Calculated properties

According to vdW-DF-C09, orthorhombic Si3C2Ge (space group Imm2) has a V/N of 13.3 Å³ per atom.
At the RPBE level, a sheet of GaAs shows a calculated VBM–CBM gap of 0.00 eV.
At the PET-OMAD-S (machine-learned potential) level, monoclinic Mo3Ag (space group P2/m) (remark: without LO-TO splitting) shows a highest Γ-point phonon frequency of 243 cm-1.
According to HSE06@PBE, wurtzite-derived MgGeN2 (-0.75% biaxial strain in the (001) plane) has a calculated VBM–CBM gap of 4.01 eV. Experimentally, MgGeN2 (Pna21) has a band gap of 4.28 eV (film, optical transmittance).
At the PBE+U level, monoclinic Cr3Sn2O9 (space group Cc) shows a length of lattice vector a of 7.963 Å, a cell parameter along the b axis of 17.02 Å, a cell parameter along the c axis of 7.059 Å and an interaxial angle β in the conventional cell of 121.1 °.
According to DFT (PBE), tetragonal HfZr3O8 (space group I-42m) (+0.8% biaxial strain in the (110) plane) has a length of lattice vector a of 5.116 Å, a cell parameter along the c axis of 10.62 Å, a density of 6.935 g/cm^3, a mean nearest-neighbor separation of 2.067 Å, a shortest Hf–X distance (X in the first shell) of 2.052 Å and a longest Hf–neighbour distance in the first coordination sphere of 2.064 Å.
According to r²SCANh, Hg4MgSeTe4 (space group I-4) has a calculated VBM–CBM gap of 0.50 eV.
At the SevenNet-l3i5 (machine-learned potential) level, trigonal Hf3Nb3Al2C4 (space group P3m1) shows an elastic stiffness coefficient c44 of 78.72 GPa, a Poisson's ratio (Voigt–Reuss–Hill average) of 0.294, an aggregate compressional wave velocity VP of 5.716 km s⁻¹, a polycrystalline transverse sound velocity of 3.090 km s⁻¹ and a Debye temperature ΘD from the average sound velocity of 421.2 K.